Simulation summary

Measurements on unstrained Sc2H3P3O9 (P63/m) find a volume of 13.52 Å³/atom (293 K, diffraction).
Task: estimate the GGA-PBE result for Sc2H3P3O9 (P63/m) (+0.75% biaxial strain in the (0001) plane).
Answer: cell volume per atom 14.7 Å³ per atom

Task: estimate the rev-vdW-DF2 result for B₂NP (P6̄m2).
Answer: lattice parameter a 2.922 Å, lattice constant c 6.682 Å, ρ 2.238 g/cm3 and avg. NN distance rNN 1.687 Å

Task: estimate the Stillinger-Weber (force field) result for Zn₅HgSe₂Te₄ (P3m1).
Answer: cell volume per atom 27.2 Å³ per atom

Q: What does r2SCAN+D3(BJ) give for BaAl₄ (I4/mmm) (under biaxial strain of +4.5% in the (001) plane, other dimensions fixed)?
A: The density of states N(E) averaged over approximately EF ± 0.2 eV is 0.273 states/eV per atom, the strain energy per atom is 34.10 meV atom⁻¹ and the direction-averaged in-plane stress σip (positive for tension) is 4.670 GPa.

Q: What does PET-OMat-S (machine-learned potential) give for ordered HfGe₀.₅Sn₀.₅ (P3m1)?
A: The ΔEf is 0.37 eV atom⁻¹.

Task: estimate the LDA result for willemite-II Si₃N₄ (remark: doubtful: it includes the strain energy of another functional's geometry).
Answer: ΔE relative to P31c 76.57 meV atom⁻¹

Q: What does GLLB-SC give for marcasite-type OsSb₂?
A: The electron effective mass m* is 0.64 m0.

Task: estimate the LDA result for ordered Ta₀.₅Nb₀.₅C (P6̄m2) (under biaxial strain of -2.4% in the (0001) plane, other dimensions fixed).
Answer: computed band gap 0.00 eV

Task: estimate the GGA-PBEsol result for MoWNi (P3m1) (at the lattice parameters of MoCoNi).
Answer: density of states N(E) averaged over approximately EF ± 0.2 eV 0.832 states/eV per atom, Fermi velocity averaged over the Fermi surface 4.205 10⁵ m/s, unscreened plasma energy averaged over polarisation directions 7.057 eV, ħω_p,ab 8.207 eV, intraband plasma energy for polarisation parallel to the c axis 3.835 eV and directionally averaged resistivity–mean free path product 6.029 10⁻¹⁶ Ω m²

Task: estimate the PET-MAD-S 1.6 (machine-learned potential) result for AuZnGaAs2 (P2/m) (remark: doubtful: it relaxed to a cell whose proportions differ from the given one's by over 8%).
Answer: cell volume per atom 20.3 Å³ per atom

Task: estimate the GGA-PBE result for L21 MnFe₂Si (+1% [111] uniaxial strain).
Answer: density of states N(E) averaged over approximately EF ± 0.2 eV 1.003 states/eV per atom, Fermi velocity averaged over the Fermi surface 1.323 10⁵ m/s, spin polarization near the Fermi level 98.41 % and largest atomic spin magnetic moment 2.435 μ_B

Task: estimate the PBE+U result for AgMnV2O6 (Cmcm).
Answer: lattice parameter a 7.409 Å, unit cell dimension b 7.730 Å and lattice constant c 7.478 Å

Task: estimate the GGA-PBEsol result for a nanosheet of Ge₂Sc₂S₅.
Answer: E_vac − E_CBM 5.08 eV

In experiments on unstrained Cs3Bi7Se12 (Cm), the volume is 33.29 Å³/atom (293 K, diffraction).
Task: estimate the GGA-PBEsol result for Cs₃Bi₇Se₁₂ (Cm) (+1% [100] uniaxial strain).
Answer: cell volume per atom 32.7 Å³ per atom

As measured, unstrained K2Zn6O7 (P42nm) has a volume of 13.20 Å³/atom (diffraction).
Q: What does r²SCAN give for K₂Zn₆O₇ (P4₂/mnm) (+0.75% biaxial strain parallel to (100))?
A: The cell volume per atom is 13.2 Å³ per atom.

When Sc2O3 (Ia-3) is measured, the volume is 11.89 Å³/atom (296 K, diffraction).
Task: estimate the GGA-PBEsol result for Sc₂O₃ (Pbcn).
Answer: cell volume per atom 11.1 Å³ per atom

Task: estimate the LDA result for TaNb3C2N2 (Cm) (-2% uniaxial strain along [010]).
Answer: cell volume per atom 12.3 Å³ per atom

Task: estimate the GGA-PBE result for NiAs-type CrSb (P6₃/mmc) (+2% uniaxial deformation along [112̄0], cell otherwise fixed).
Answer: avg. NN distance rNN 2.762 Å, shortest Cr–X distance (X in the first shell) 2.762 Å and longest center-to-vertex distance in the Cr coordination polyhedron 2.941 Å

Task: estimate the SCAN result for MgS₃ (P4̄2₁m).
Answer: hole eff. mass (directional harmonic avg.) 0.722 m0

Task: estimate the PET-OMat-S (machine-learned potential) result for InGa₃P₂As₂ (Amm2).
Answer: ΔEf -0.31 eV atom⁻¹

Task: estimate the PBE+U result for GdPt₂Ge (Pnma).
Answer: ΔEf -0.98 eV atom⁻¹

Q: What does rev-vdW-DF2 give for Ge₂BiSbTe₅ (R3m) (at a pressure of 3 GPa)?
A: The lattice parameter a is 4.171 Å, the lattice constant c is 52.03 Å, the ρ is 7.079 g/cm3 and the avg. NN distance rNN is 2.942 Å.

Task: estimate the WC result for Cs₂FBr (Fm3̄m).
Answer: ΔEf -2.32 eV atom⁻¹

Task: estimate the GGA-PBEsol result for LaLuO₃ (P3m1) (+1.5% [112̄0] uniaxial strain) (remark: without LO-TO splitting).
Answer: highest Γ-point phonon frequency 528 cm⁻¹